First-principles data

According to HSE03, AgGaTe2 (#160) has a calculated band gap of 0.0 eV. Experiment gives AgGaTe2 (I-42d) a band gap of 1.15 eV.

According to HSE06 hybrid DFT, Cd2ScGe (#123) has a formation energy of -0.3 eV per atom.

At the DFT (PBEsol) level, TaVWRu (P4mm) shows a formation energy of -0.2 eV per atom.

At the r2SCAN meta-GGA level, W6PtGa (Pm-3) shows a resistivity at 300 K of 42 μΩ cm.

According to r2SCAN meta-GGA, CuIn4AlSe8 (#111) has a lowest optical phonon at the zone centre (negative if imaginary) of 43.01 cm⁻¹.

At the DFT-LDA level, SrAg2S2 (#139) shows a mean electron effective mass of 0.12 electron masses.

According to r2SCAN meta-GGA, CuAu-ordered CuInS2 (#115) has a lowest optical phonon at the zone centre (negative if imaginary) of 66.33 cm⁻¹, a mean lattice thermal conductivity at 300 K of 9.947 W/(m K), a lattice thermal conductivity across the c axis at 300 K of 10.59 W/(m K), a lattice thermal conductivity along the c axis at 300 K of 8.666 W/(m K) and a mean lattice thermal conductivity at 300 K with a single isotope of each element of 10.01 W/(m K). In experiments on CuInS2 (chalcopyrite, I-42d), the thermal conductivity is 0.037 W/(cm K).

At the WC level, KGaSi (#194) shows a volume of 27 Å³ per atom.

At the r2SCAN meta-GGA level, RbKSe (#62) shows a hole mass (harmonic mean over directions) of 1.664 m_e and a highest zone-centre vibration of the computed cell of 148.3 cm⁻¹.

At the HSE06 hybrid DFT level, Al6As5Sb (#21) (at 1 GPa) shows a calculated band gap of 1.8 eV.

At the optB86b-vdW level, SiWO5 (#38) (remark: doubtful: it includes the strain energy of another functional's geometry) shows a formation energy of -2.2 eV per atom.

According to DFT (PBEsol), HfSn3S6Se2 (R-3m) (remark: doubtful: two programs disagree under PBEsol) has a lattice thermal conductivity across the c axis at 300 K of 2.175 W/(m K).

At the r2SCAN meta-GGA level, Sr2RuAlO6 (#225) (+1.5% biaxial strain in the (001) plane, other dimensions held) (remark: not the ground state) shows a net magnetic moment of 0.3 μB per atom.

According to HSEsol, CdRh2In (Fm-3m) (remark: without LO-TO splitting) has a highest zone-center phonon frequency of 199 cm⁻¹.

At the rigid-ion Morse (force field) level, Zn6TiO8 (#225) shows a volume of 10 Å³ per atom.

At the PET-OMat-S (machine-learned potential) level, AgCuZnSiTeSe3 (#1) shows a formation energy of -0.3 eV per atom.

At the WC level, FeNi2Te4 (#12) (remark: doubtful: it includes the strain energy of another functional's geometry) shows a formation energy of 0.0 eV per atom.

At the DFT-LDA level, ZnSnO3 (#38) (remark: without LO-TO splitting) shows a highest zone-center phonon frequency of 741 cm⁻¹.

At the DFT (PBEsol) level, AlLaPtAu (R3m) shows a resistivity at 300 K of 18 μΩ cm.

At the DFT (PBEsol) level, LaLuCu2O2S2 (P4mm) shows a lowest optical phonon at the zone centre (negative if imaginary) of 50.51 cm⁻¹, a mean electronic relative permittivity of 7.804 and a long-wavelength refractive index (mean over directions) of 2.794.

According to r2SCAN meta-GGA, CuScCl4 (#82) has a formation energy of -1.7 eV per atom.

According to r2SCAN meta-GGA, chalcopyrite MgSiP2 (#122) has a density of 2.276 g/cm³, a mean distance to the nearest neighbour of 2.326 Å, a lattice constant a of 5.722 Å, a lattice constant c of 10.19 Å and a mean distance from Mg to its 4 nearest neighbours of 2.545 Å. Experiment gives MgSiP2 (I-42d) a density of 2.296 g/cm³ (chalcopyrite, X-ray) and a = 5.72, c = 10.11 Å.

At the r2SCAN meta-GGA level, Mo2GaC MAX phase (#194) shows a lattice constant a of 3.059 Å, a lattice constant c of 13.07 Å, a density of 8.580 g/cm³ and a mean distance to the nearest neighbour of 2.273 Å. In experiments on it, a = 3.01, c = 13.18 Å (MAX phase) and the density is 8.79 g/cm³ (theoretical density from lattice parameters).

At the BLYP level, In3SbTe2 (#71) (at 0.5 GPa) shows a volume of 33 Å³ per atom.

According to BLYP, VFeCoSi (F-43m) has a net magnetic moment of 0.5 μB per atom. Measurements on VFeCoSi (alloy, Fm-3m) find a saturation moment per atom of 0.525 μB (film, 10 K, saturation magnetisation).

According to vdW-DF3-opt1, Cu7Si (#225) has a volume of 11 Å³ per atom.

At the r2SCAN meta-GGA level, Na2BeGeSeS3 (#1) shows a volume of 22 Å³ per atom.

According to r2SCAN+SOC, NbMnTe4 (#10) has a net magnetic moment of 0.7 μB per atom.

According to r2SCAN meta-GGA, Ti2Pd3Ag (#99) has a density of states within about 0.2 eV of the Fermi level of 0.396 states/eV per atom, a Drude plasma energy (mean over directions) of 3.885 eV, a Drude plasma energy (in the basal plane) of 4.261 eV, a Drude plasma energy (along c) of 2.998 eV, a resistivity times mean free path, ρλ (mean over directions) of 17.21 10⁻¹⁶ Ω m² and a resistivity times mean free path, ρλ (in the basal plane) of 14.17 10⁻¹⁶ Ω m².

At the PET-OMat-S (machine-learned potential) level, rocksalt GaTe (remark: without LO-TO splitting) shows a highest zone-center phonon frequency of 68 cm⁻¹. Experiment gives GaTe (C2/m) a highest zone-centre phonon of 284 cm⁻¹ (Raman scattering).

At the r2SCAN+D3(BJ)-ATM level, Rb4AuHCl2 (P2/m) shows a lowest optical phonon at the zone centre (negative if imaginary) of 29.90 cm⁻¹, a mean electronic relative permittivity of 2.706 and a long-wavelength refractive index (mean over directions) of 1.645.

At the HSE06 hybrid DFT level, Al3P2As (#186) shows a mean electron effective mass of 0.33 electron masses.